[r2SCAN, static, by perturbation theory] Rb₂AgI₃ in P-62m: powder's static d = 1.31 pm/V, largest static d for like polarisations = 1.90 pm/V
[DFT-r2SCAN] Ba2As2O7 in C2: volume = 18.4 Å³ per atom
[at 0 K, r2SCAN] InAlSe₃ in R3m: largest clamped Pockels coefficient r = 6.46 pm/V, largest clamped n³r = 83.7 pm/V, largest clamped n³r over the permittivity along the field = 12.78 pm/V
[HSE06+D3] RbAgTe in Pmma: magnetic moment = 0.00 μB per atom
[r2SCAN, for the best-conducting or the mean polarisation] K₂BaPt₃P₃ in P-6m2 (remark: above a zero of ε1 at 1.39 eV that is too damped to count): energy of the lowest plasmon for the best-conducting or the mean polarisation = 4.05 eV
[a learned potential, harmonic, on a structure that the potential relaxed and DFT didn't] Ti₃NiH in P4₂/mmc, element: H: lowest optical phonon at Γ (negative if imaginary) by a learned potential = 95 cm⁻¹, highest phonon at Γ without the LO shift by a learned potential = 1651 cm⁻¹, lowest phonon among the waves that double the cell (negative if imaginary) by a learned potential = 6 cm⁻¹, most imaginary phonon (negative, or 0 if there is none) by a learned potential = 0 cm⁻¹, top of the phonon spectrum by a learned potential = 1661 cm⁻¹, mean phonon frequency by a learned potential = 425 cm⁻¹
[DFT-PBEsol] Ho₂MgTiO₆ in P2₁/c (remark: 4f moments left out): magnetic moment = 0.00 μB per atom
[DFT-r2SCAN] BeB2C2 in Pmc21 (remark: without LO-TO splitting): highest zone-center phonon = 1242 cm⁻¹
[DFT-r2SCAN] KTaO₃ (potassium metatantalate) in Pm-3m: volume = 12.7 Å³ per atom; vs experiment: volume 12.69 Å³/atom (298 K, diffraction)
[DFT-PBEsol] 3C-carborundum, temperature: 300: lattice thermal conductivity along c at 300 K by the Boltzmann equation in PBEsol = 477.27 W/(m K); vs experiment: thermal conductivity 4.9 W/(cm K) (β)
[r2SCAN, of the electrons alone] PbI₂ (plumbous iodide) in Pnma: birefringence = 0.042, refractive index = 2.512; vs experiment: PbI2 (P-3m1): refractive index 2.7
[DFT-r2SCAN] Ti₃S₄ in P6₃/m: least plasma energy over polarisations = 1.65 eV, share of sunlight that a flat surface absorbs = 54 %, transmittance of daylight through a film 200 nm thick = 0.0 %, ratio of the second-greatest to the greatest of the three principal plasma energies = 1
[r2SCAN with the coupling to phonons] NaCaPtH₆ in F-43m: Sommerfeld coefficient γ in r2SCAN = 3.98 mJ/(mol K²)
[DFT-r2SCAN] Ti₂CuH₃ in I4/mmm: formation energy = -0.22 eV per atom
[DFT-HSE06] PbUO4 in R-3m: theoretical least direct gap = 3.25 eV
[DFT-r2SCAN] Ba₄Mg₃Sn₂₀ in R3m: density = 5.48 g/cm³, energy above competing phases = 90 meV/atom, cohesive energy = 3.17 eV/atom, states at Fermi level = 0.31 per eV per atom
[G0W0 from r2SCAN] K₂TeS₂ in Cmc2₁, start: r²SCAN: least direct gap by G0W0 from r2SCAN = 2.42 eV, excess of the least direct gap over the band gap by G0W0 from r2SCAN = 0.07 eV
[DFT-r2SCAN] Li₃AlF₆ (lithium aluminum hexafluoride) in R-3: density = 2.84 g/cm³, energy above competing phases = 22 meV/atom, cohesive energy = 4.81 eV/atom
[DFT (LDA)] MgTeO₄ in Cmmm, compare: structure: volume in LDA = 10.82 Å³ per atom, formation energy in LDA = -1.907 eV per atom
[PBE, from the optical spectrum] PdCuZn2 in Fm-3m, wavelength: 633, thickness: 10: plasma energy of the free electrons = 8.80 eV
[r2SCAN+rVV10] Cs₂TlAsI₆ in C2/m: formation energy = -0.94 eV per atom
[anisotropic Eliashberg theory in PBEsol] Pd₄H₃ in R-3m: superconducting temperature by anisotropic Eliashberg theory = 2.5 K
[r2SCAN+rVV10] Na2InAlTe4 in I-42m: volume = 29.8 Å³ per atom
[Boltzmann equation in r2SCAN] ZnThN₂ in P6₃/mmc, temperature: 300: mean lattice thermal conductivity in r2SCAN at 300 K = 19.7 W/(m K)